Simulation summary

(001)-oriented tetragonal Cu2As surface (P4/nmm, No. 129), 11.9 Å thin film | DFT (PBE) | work function: 4.85 eV
Co2HfSi2 (I4/mmm), (100) surface, 3.7 Å film | DFT (PBEsol) | work function: 4.77 eV
(11-20)-oriented rhombohedral PbGeCSi surface (R3m, No. 160), 5.8 Å thin film | DFT (PBE) | work function: 4.52 eV
(001)-oriented cubic platinum dibismuthide surface, 10.1 Å thin film | DFT (PBEsol) | work function: 4.13 eV
TiAlN2 (P3m1), (11-20) surface, 9.5 Å film | DFT (LDA) | work function: 3.40 eV
Hf2TaS5Se (Cm), sheet, 2 layers | PBE+D3(BJ) (remark: doubtful) | work function: 5.10 eV
TiPtSi (Pnma), (010) surface, 7.6 Å film | DFT (PBE) | work function: 4.63 eV
Co3Cu (Pm-3m), (111) surface, 6.1 Å film | DFT (PBE) | work function: 4.95 eV
(100)-oriented monoclinic TiGeSi surface (C2/c, No. 15), 8.5 Å thin film | DFT (PBEsol) | work function: 4.27 eV
(100)-oriented orthorhombic Nb2VN3 surface (Pmn21, No. 31), 4.4 Å thin film | DFT (PBE) | work function: 3.88 eV
Pd (palladium), (111) surface plane, 17.9 Å thin film | DFT (PBEsol) | work function: 5.36 eV [expt.: work function = 5.67 eV ((111) face, from a review of measurements)]
(110)-oriented orthorhombic MnCoPdNi surface (Pmm2, No. 25), 4.3 Å thin film | AM05 | work function: 4.70 eV
rhombohedral TiSn2Se6 (R-3, No. 148), freestanding sheet, layer number N = 1 | DFT (LDA) | work function: 6.04 eV
Ni3Pd, (111) thin film, thickness: approx. 8 Å | DFT (PBE) | work function: 5.00 eV
ZrTiSi2 (Pmn21), (100) surface, 7.5 Å film | DFT (LDA) | work function: 3.98 eV
(11-20)-oriented hexagonal TlBi2 surface (P6/mmm, No. 191), 8.6 Å thin film | DFT (r2SCAN) | work function: 3.95 eV